First-principles data

We ran optB88-vdW on Mn<sub>3</sub>CrO<sub>8</sub> [C2/m] and found that its total magnetic moment per atom is 0.09 μB per atom. When WO3 [Pm-3m] (+1% biaxial strain in the (001) plane, other dimensions held) is calculated with DFT (PBE) (remark: without LO-TO splitting), the highest optical phonon frequency at Γ is 553 cm^-1. When ZrHfBa<sub>2</sub>Te<sub>6</sub> [P-3m1] is calculated with DFT (PBEsol), the volume per atom is 33.2 A^3/atom. When Zn<sub>2</sub>SSe [P3m1] (+4.5% strain applied along the [11-20] axis) is calculated with MACE-MPA-0 (machine-learned potential), the volume per atom is 22.4 A^3/atom. We ran r2SCAN meta-GGA on L10 CuNi (remark: doubtful) and found that its average DOS within approximately ±0.2 eV of the Fermi level is 1.030 states/eV per atom. We ran HSE06@PBE on HfO6SnZn2 [#146] and found that its calculated band gap is 4.54 eV. In experiments on SiC (R3m), the volume is 10.36 Å³/atom (diffraction). When SiC [P3m1] is calculated with DFT-LDA, the volume per atom is 10.5 A^3/atom. We ran MACE-MPA-0 (machine-learned potential) on PdPtSi [P3m1] (remark: without LO-TO splitting) and found that its highest optical phonon frequency at Γ is 323 cm^-1. When WVO4 [Cmmm] (-1% biaxial strain in the (010) plane) is calculated with DFT (PBE), the average DOS within approximately ±0.2 eV of the Fermi level is 0.451 states/eV per atom, the spin polarization around the Fermi energy is 52.88 %, the largest local magnetic moment (spin contribution) is 1.634 Bohr magnetons, the strain energy is 4.254 meV/atom and the half-trace of the in-plane stress tensor (compression negative) is -6.036 GPa. When TaMoN2 [P4/mmm] is calculated with TPSS (remark: doubtful), the average Fermi velocity is 5.786 10⁵ m/s. We ran DFT (PBEsol) on SnAuNi<sub>2</sub> [Fm-3m] and found that its volume per atom is 14.3 A^3/atom. We ran PET-OMat-S (machine-learned potential) on SrAsFeReO6 [R3] and found that its elastic tensor component C<sub>44</sub> is 20.72 GPa.